Simulation summary

compound & space group & system & method & result & experiment \\
\hline
intermetallic Hf2Pd & I4/mmm, no. 139 & - & PBEsol & lattice constant a 3.259 Å; lattice constant c 10.63 Å; density 13.63 g/cm³; mean distance to the nearest neighbour 2.851 Å; shortest distance from Pd to its first shell of neighbours 2.851 Å; longest distance from Pd to its first shell of neighbours 2.851 Å & a = 3.251, c = 11.061 Å (X-ray powder diffraction) \\
white tin (Sn) & - & +2% biaxial strain in the (001) plane & PBEsol & lattice constant a 5.945 Å; lattice constant c 3.123 Å; density 7.145 g/cm³; mean distance to the nearest neighbour 3.073 Å; shortest distance from Sn to its first shell of neighbours 3.073 Å; longest distance from Sn to its first shell of neighbours 3.123 Å & unstrained Sn (tetragonal, I41/amd): a = 5.82, c = 3.18 Å (293 K); unstrained Sn (white tin (tetragonal), I41/amd): density = 7.31 g/cm³ \\
zinc-blende InP & F-43m & at 6 GPa & PBEsol & lattice constant a 5.728 Å; density 5.152 g/cm³; mean distance to the nearest neighbour 2.480 Å; shortest distance from P to its first shell of neighbours 2.480 Å; longest distance from P to its first shell of neighbours 2.480 Å; change in volume -7.233 % & InP (F-43m) at ambient pressure: density = 4.79 g/cm³ (theoretical density); InP (zincblende, F-43m) at ambient pressure: a = 5.868 Å (77 K) \\
antiperovskite Ca3GeN & - & - & PBEsol & lattice constant a 4.755 Å; density 3.195 g/cm³; mean distance to the nearest neighbour 2.575 Å & a = 4.757 Å (powder X-ray diffraction) \\
delafossite AlCuO2 & R-3m, no. 166 & - & PBEsol & lattice constant a 2.851 Å; lattice constant c 16.93 Å; density 5.124 g/cm³; mean distance to the nearest neighbour 1.869 Å; mean distance from Al to its 6 nearest neighbours 1.908 Å & a = 2.864, c = 16.95 Å (rhombohedral), density = 5.104 g/cm³ (rhombohedral, X-ray) \\
CaF2 & Fm-3m & - & PBEsol & lattice constant a 5.426 Å; density 3.245 g/cm³; mean distance to the nearest neighbour 2.350 Å & a = 5.463 Å (fluorite type), density = 3.18 g/cm³ (natural) \\
sodium indium selenide NaInSe2 & R-3m, no. 166 & - & PBEsol & lattice constant a 3.973 Å; lattice constant c 20.91 Å; density 5.154 g/cm³; mean distance to the nearest neighbour 2.824 Å & a = 3.972, c = 20.89 Å (CsCl2I type) \\
Al3P2Sb & I-4m2, no. 119 & -0.8% biaxial strain in the (001) plane & PBEsol & lattice constant a 4.001 Å; lattice constant c 17.19 Å; density 3.193 g/cm³; mean distance to the nearest neighbour 2.430 Å; shortest distance from Sb to its first shell of neighbours 2.600 Å; longest distance from Sb to its first shell of neighbours 2.600 Å & - \\
intermetallic LiPt & P-6m2, no. 187 & - & PBEsol & lattice constant a 2.718 Å; lattice constant c 4.216 Å; density 12.44 g/cm³; mean distance to the nearest neighbour 2.628 Å & a = 2.728, c = 4.226 Å (diffraction) \\
cadmium tin telluride Cd3SnTe4 & P4/mmm, no. 123 & - & PBEsol & lattice constant a 4.304 Å; lattice constant c 12.06 Å; density 7.182 g/cm³; mean distance to the nearest neighbour 2.991 Å & - \\
c-BN & - & -1% biaxial strain in the (111) plane & PBEsol & lattice constant a 3.585 Å; density 3.577 g/cm³; mean distance to the nearest neighbour 1.549 Å; shortest distance from B to its first shell of neighbours 1.549 Å; longest distance from B to its first shell of neighbours 1.563 Å; strain normal to the (111) plane 0.165 % & unstrained BN (cubic, zinc blende, F-43m): density = 3.4863 g/cm³ (X-ray diffraction); unstrained BN (zincblende, F-43m): a = 3.61 Å (300 K) \\
CuAu-ordered InGaP2 & P-4m2 & - & PBEsol & lattice constant a 3.989 Å; lattice constant c 5.688 Å; density 4.521 g/cm³; mean distance to the nearest neighbour 2.417 Å & - \\